At the PBE+D3(BJ) level, ordered W0.5Mo0.5S2 (P-6m2) (+3% biaxial strain parallel to (0001)) shows an a of 3.245 Å, a unit-cell edge length c of 11.99 Å, a density of 6.197 g/cm3, a ⟨dNN⟩ of 2.424 Å, a minimum distance from Mo to its nearest neighbors of 2.421 Å and a distance from molybdenum to the furthest atom in its first coordination sphere of 2.421 Å. According to MACE-MPA-0 (machine-learned potential), SrZnAl2As (P3m1) has an atomic volume of 23.5 Å3/atom. At the PBE level, ordered Hf0.75Zr0.25O2 (P-4m2) shows a formation energy from the elements of -3.42 eV per atom. At the HSE06@PBE level, ordered LiTa0.5Nb0.5O3 (R3) (ε_[11-20] = +0.8%, uniaxial) shows a calculated band gap of 5.43 eV. At the r2SCAN level, TiSiC2 (Cm) shows an atomic volume of 11.7 Å3/atom. According to PBE, Co (Fm-3m) has a near-Fermi-level density of states (DOS, window half-width ≈ 0.2 eV) of 1.183 states/eV per atom, an average Fermi velocity of 3.718 10⁵ m/s, a DOS spin polarization near EF of -73.49 %, a VRH shear modulus G of 102.4 GPa, an E_Hill of 264.5 GPa and an elastic stiffness coefficient c11 of 292.4 GPa. Experimentally, it has a Young's modulus of 199.7 GPa (β (fcc), 298 K) and a C11 of 225 GPa (298 K). Experimentally, Co (ε, hexagonal, P63/mmc) has a shear modulus of 76 GPa. According to r2SCAN, B2 Os2 Th1 (Fddd) (+1.5% biaxial strain parallel to (010)) has a frequency of the lowest Γ-point optical mode (negative values denote imaginary frequencies) of 63.47 1/cm. At the PBE level, Ba2 Cr1 Si3 (Pnma) shows a net magnetization of 0.00 μB/atom. According to HSE06, Co1 I2 (C2/m) (remark: doubtful: the cell's symmetry or starting geometry may have kept it from a lower structure) has a net magnetization of 0.00 μB/atom. According to optB88-vdW, AlB2-type ZrB2 (P6/mmm) has a near-Fermi-level density of states (DOS, window half-width ≈ 0.2 eV) of 0.104 states/eV per atom. According to PET-OMat-S (machine-learned potential), C2 Ta1 W1 (R-3m) has an atomic volume of 10.8 Å3/atom. According to PBEsol, Mg1 Mn1 O1 Se1 (Pm) (+2% biaxial strain parallel to (010)) has a largest atomic spin magnetic moment of 4.071 μB.